Computed values

Task: estimate the optB86b-vdW result for BaSiZn (P63/mmc, hexagonal).
Answer: mean atomic volume 26.4 Å3/atom
In the lab, it shows a volume of 26.90 Å³/atom (diffraction).

Task: estimate the r²SCAN result for a (210) slab of C3HgKN3O3 (Pnma, orthorhombic).
Answer: ionisation energy 6.25 eV

Q: What does r2SCAN+U give for Mg3MnO4 (Cmmm, orthorhombic)?
A: The rigidity modulus is 112 GPa and the modulus of elasticity is 274 GPa.

Q: What does HSE06 give for AlTa2O6 (Cmmm) (no spin)?
A: The mean atomic volume is 10.7 Å3/atom.

Task: estimate the r²SCAN result for AsSeZr (P4/nmm, tetragonal).
Answer: magnetic moment 0.00 Bohr magnetons per atom

Task: estimate the r2SCAN with independent particles and HSE06's gap, where absorption reaches 1 per μm result for potassium lanthanum tungstate (KLaW2O8) (C2/m, monoclinic).
Answer: photon energy at which the absorption coefficient reaches 1 μm⁻¹ 5.38 eV

Task: estimate the AMSET without the carriers' screening of phonons (r2SCAN's bands fitted to HSE06's, with spin-orbit coupling) result for wurtzite CdS (P63mc).
Answer: ratio of POP to total scattering rate for holes in the pristine crystal at T = 600 K 95 %, AMSET p-type PF_best/PF_worst at 600 K and the optimal doping for the best axis 1.1, doping-optimised p-type AMSET power factor along the most favourable axis at 600 K 12.7 μW/(cm K²), hole conductivity σp from AMSET (10¹⁹ holes/cm³, 600 K) 8 S/cm and hole mobility at p = 10¹⁹ cm⁻³ and 600 K (AMSET) 5 cm²/(V s)

Task: estimate the r²SCAN result for As3Pb2Sn2 (R-3m, rhombohedral).
Answer: rms electron velocity at the Fermi level 7.44 10⁵ m/s, a-axis plasma frequency 4.08 eV, ħω_p,b 4.08 eV and ωp,c 3.21 eV